[GGA-PBE] CuZr4S8 (space group F-43m): total magnetic moment per atom = 0.0 μB/atom
[r²SCAN] hexagonal Na2AuNbO2 (space group P-6m2): total magnetic moment per atom = 0.0 μB/atom
[r2SCAN+rVV10] In2HfBr6 (space group Fm-3m): total magnetic moment per atom = 0.0 μB/atom
[r2SCANh] Hf2AsON (space group P3m1): total magnetic moment per atom = 0.0 μB/atom
[r2SCAN+rVV10] tetragonal Mg2PCl (space group I-42d): total magnetic moment per atom = 0.0 μB/atom
[r²SCAN] GdIr3Si2 (space group P6/mmm): total magnetic moment per atom = 0.0 μB/atom
[r²SCAN] Mg3ScN3 (space group R-3): total magnetic moment per atom = 0.0 μB/atom
[r2SCAN+rVV10] orthorhombic RbNi3O6 (space group Cmcm) (remark: the magnetic order is undecided): total magnetic moment per atom = 0.0 μB/atom
[r2SCAN+U] CoBr2 (space group I-42d): total magnetic moment per atom = 0.0 μB/atom
[r²SCAN] hexagonal Mo3S4 (space group P63/m): total magnetic moment per atom = 0.2 μB/atom
[r2SCAN+U] trigonal Na2FeF6 (space group P-31m) (remark: the magnetic order is undecided): total magnetic moment per atom = 0.0 μB/atom
[r2SCAN+rVV10] Sr2Cu3O4Cl2 (space group I4/mmm) (remark: the magnetic order is undecided): total magnetic moment per atom = 0.1 μB/atom
[r²SCAN] Hf3Ru3Ge2Sb (space group P-62m): total magnetic moment per atom = 0.0 μB/atom
[GGA-PBE] monoclinic Pb2S4O6(SO4) (space group C2): total magnetic moment per atom = 0.0 μB/atom
[HSE] tetragonal Ba4Bi2Te (space group I4/mmm): total magnetic moment per atom = 0.0 μB/atom
[GGA-PBE] monoclinic KCr3O8 (space group C2/m): total magnetic moment per atom = 0.0 μB/atom
[GGA-PBE] Pd2MnSn (space group P4/mmm): total magnetic moment per atom = 0.0 μB/atom [expt.: Pd2MnSn (Fm-3m): saturation moment per atom = 1.058 μB (saturation magnetisation)]
[r2SCAN+U] monoclinic CrTaO4 (space group P21/c): total magnetic moment per atom = 0.0 μB/atom
[r²SCAN] cubic AuCd4 (space group Im-3m): total magnetic moment per atom = 0.0 μB/atom
[GGA-PBE] Pr2O2Se (space group Amm2) (remark: 4f moments left out): total magnetic moment per atom = 0.0 μB/atom
[r²SCAN] rhombohedral Ba2YPaO6 (space group R-3): total magnetic moment per atom = 0.0 μB/atom
[GGA-PBE] orthorhombic KSnF5 (space group C2221): total magnetic moment per atom = 0.0 μB/atom
[r²SCAN] tetragonal Li2PbGeO4 (space group I-42m): total magnetic moment per atom = 0.0 μB/atom
[r²SCAN] orthorhombic ScTiNiB6 (space group Pmma): total magnetic moment per atom = 0.0 μB/atom